Crystal & Symmetry & System & Functional & Cell volume per atom [Å^3/atom] & experimental value \\
\hline
ordered Sn₀.₆Ge₀.₃Si₀.₁ & R3m, #160 & (0001) plane strained biaxially by -0.8% & MACE-MPA-0 (machine-learned potential) & 29.8 & - \\
NbVO5 & Cm & at 8 GPa & GGA-PBEsol & 12.3 & - \\
In₃GaSe₃S & P3m1, #156 & - & PET-OMAD-S+D3(BJ) (machine-learned potential) & 25.6 & - \\
CdI2-type HfS₂ & - & - & CHGNet 0.3.0+D3(BJ) (machine-learned potential) & 21.8 & - \\
Ca₄PBiO & I4mm, #107 & (100) plane strained biaxially by +1% & PET-MAD-S 1.6 (machine-learned potential) & 24.7 & - \\
MgGeO₃ & C2/m, #12 & - & GGA-PBEsol & 10.1 & MgGeO3 (C2/c): volume 10.88 Å³/atom (293 K, diffraction) \\
Cd₂HgTe₃ & C222, #21 & (001) plane strained biaxially by +2% & GGA-PBE & 36.9 & - \\
ordered MgS₀.₈Te₀.₂ & I4/m, #87 & - & DFT-LDA & 19.0 & - \\